Computed values

hexagonal-diamond Ge (P63/mmc), (0001) surface, 13.4 Å film, hydrogen-capped | PBE | distance between the film's outermost nuclei other than H 10.77 Å | shortest distance between two atoms other than H 2.476 Å
(110)-oriented B2 OsHf surface, film 11.4 angstroms in thickness | PBE | theoretical band gap 0.00 eV
orthorhombic ZnMg3S3O (Amm2, orthorhombic), neutral V_Zn, relative to the pure elements, supercell of 32 atoms | SevenNet-l3i5+D3(BJ) (machine-learned potential) | defect formation energy 2.89 eV
WAsI (Pm) | rev-vdW-DF2 | energy of formation 0.13 eV/atom
RbAu (Pm-3m), Ba substituting for Rb, 6.25% Ba | r2SCAN | theoretical widest gap near the Fermi level 0.469 eV | theoretical gap between filled and empty levels 0.000 eV
(110)-oriented B2 AlNi surface (Pm-3m, cubic), film 10.1 angstroms in thickness | PBEsol | work function 4.85 eV; vs lab value: work function = 4.81 eV (CsCl structure (B2), (110) face, photoemission low-energy cutoff)
rhombohedral Pt3Se4S2 (R3, rhombohedral), neutral S_Se (site 1 of 2), relative to the pure elements, supercell of 36 atoms | MACE-MPA-0 (machine-learned potential) (remark: doubtful: it includes the strain energy of another functional's geometry) | defect formation energy -0.08 eV
TaWMo3P5 (P3m1), neutral Mo-on-P antisite (site 4 of 5), 30-atom cell | PBEsol | density of states within about 0.4 eV of the Fermi level 0.406 states/eV per atom
PbGeSi4N8 (Pm) | GFN1-xTB (tight binding) (remark: doubtful: the cell and its end members may not have kept one structure) | energy of mixing from GeSi2N4 and PbSi2N4 in the Pm structure -9.756 meV/atom
(010)-oriented orthorhombic CuAgS surface (Cmcm, orthorhombic), film 13.7 angstroms in thickness | PBE | mean distance to the nearest neighbour 2.299 Å | distance between the film's outermost nuclei 12.79 Å | shortest distance between two atoms 2.140 Å
trigonal MoSnCdO6 (P312, trigonal) | PET-OMat-S (machine-learned potential) | lowest optical phonon at the zone centre (negative if imaginary) 51.42 cm⁻¹
tetragonal Al4CuIr (I422, tetragonal) | WC | theoretical band gap 0.00 eV
(100)-oriented monoclinic AuRbI3 surface (C2/m, monoclinic), film 11.7 angstroms in thickness | rVV10 (remark: doubtful: it includes the strain energy of another functional's geometry) | surface energy 0.23 J/m2
orthorhombic GaIn2PAs2 (Imm2, orthorhombic), neutral As_P, 30 atoms per supercell | PBEsol | mean outward shift of the defect site's first shell of neighbours 0.069 Å | largest shift of a host atom 0.076 Å
trigonal AlGaInN3 (P3m1, trigonal), neutral V_Al (site 1 of 2), 36 atoms per supercell | PBE+D3(BJ) (remark: doubtful: the moment doesn't fit the electron count, so bands are partly filled on this k-mesh) | net spin moment of the cell 2.84 μB | largest spin moment on one atom 0.680 μB
LiPbOI (C2/m) | PBE | elastic Debye temperature 133.8 K
orthorhombic ordered Si0.5Ge0.5 (Pmma, orthorhombic) | PBE | theoretical band gap 0.36 eV; vs lab value: Si0.5Ge0.5 (alloy, amorphous): optical gap = 1.43 eV (film, hydrogenated a-Si,Ge:H, about 50 at.% Ge, magnetron sputtered, Tauc plot)
Ca6AsNSb2 (Fm-3m) | MACE-MPA-0 (machine-learned potential) | bulk modulus 50 GPa
orthorhombic GeSi4C (Imm2, orthorhombic) | PBEsol | theoretical band gap 0.00 eV
tetragonal Co2LaGe2 (I4/mmm, tetragonal) | MACE-MPA-0 (machine-learned potential) | energy of formation -0.60 eV/atom
LuCuS2 (P3m1), (11-20) surface, 7.6 Å film | PBEsol | theoretical smallest direct gap 1.793 eV
rhombohedral LaAlO3 (R-3c) | PBEsol | volume 10.8 Å³/atom; vs lab value: volume = 11.05 Å³/atom (diffraction)
monoclinic Ga3As2Sb (Cm, monoclinic), neutral Sb_As, relative to the pure elements, supercell of 30 atoms | SevenNet-l3i5+D3(BJ) (machine-learned potential) | defect formation energy 0.53 eV
rhombohedral GaBSb2 (R3m, rhombohedral), Ge_Ga, 25% Ge doping | r2SCAN | density of states within about 0.4 eV of the Fermi level 0.188 states/eV per atom